| crystal | space group | lab value | method | remark | total magnetic moment per atom [μB/atom] |
|---|---|---|---|---|---|
| tetragonal BaBe$_2$N$_2$ | I4/mcm, #140 | - | r²SCAN | - | 0.00 |
| orthorhombic ZrMnP | Pnma, #62 | saturation moment per atom = 0.6333 μB (orthorhombic TiNiSi-type, single crystal, 50 K, magnetometry) | r²SCAN | the magnetic order is undecided | 0.70 |
| Cs6LaSc(AsO4)4 | C2/m | - | PBE0 | - | 0.00 |
| Cs2NaYCl6 | Fm-3m | - | r²SCAN+rVV10 | - | 0.00 |
| hexagonal BaZrSi$_3$O$_9$ | P$\bar{6}$c2, #188 | - | r²SCAN | - | 0.00 |
| hexagonal CuIn | P6/mmm, #191 | - | r²SCAN | - | 0.00 |
| BaSrSi2O6 | P21 | - | r²SCAN | - | 0.00 |
| cubic LaMo$_3$B$_3$ | Pm$\bar{3}$n, #223 | - | r²SCAN | - | 0.00 |